r2SCAN gives CoHfScAs2 in R3m, #160 an atomic volume of 18 A^3/atom. PBE predicts that antifluorite K2S has an atomic volume of 35 A^3/atom. Experimentally, it has a volume of 33.65 Å³/atom (diffraction). r2SCAN gives Zr2Ni3Ge in P63/mmc an atomic volume of 14 A^3/atom. r²SCAN0 predicts that Cs3LuCl6 in Fm-3m has an atomic volume of 39 A^3/atom. r2SCAN predicts that Bi2IrLu4 in I4/mcm, #140 has an atomic volume of 27 A^3/atom. r2SCAN gives PbZnRh2Li4 in I-42d, #122 an atomic volume of 15 A^3/atom. r2SCAN gives AlCa2Si2 in P4/mbm, #127 an atomic volume of 22 A^3/atom. r²SCAN+rVV10 predicts that Co5S4Br2 in Pm, #6 has an atomic volume of 20 A^3/atom. r²SCAN+U gives NiLiF4 in Cmm2, #35 an atomic volume of 10 A^3/atom. r2SCAN gives TiZrAc2O6 in P21/c, #14 an atomic volume of 14 A^3/atom. r²SCAN+rVV10 gives FeBaLiSe3 in C2/m, #12 an atomic volume of 25 A^3/atom. PBE gives SnTiO3 in R-3, #148 an atomic volume of 18 A^3/atom. r2SCAN predicts that V5Na3K2O10 in R-3m, #166 has an atomic volume of 11 A^3/atom. r²SCAN+rVV10 gives Bi2Mg2Ca in P-3m1, #164 an atomic volume of 30 A^3/atom. When Bi2Mg2Ca (P-3m1) is measured, the volume is 29.57 Å³/atom (173 K, diffraction). r2SCAN predicts that Ga2Ir2Ba in I4/mmm, #139 (spin-paired calculation) has an atomic volume of 21 A^3/atom. r2SCAN gives ZrMgAs2 in R-3m, #166 an atomic volume of 21 A^3/atom.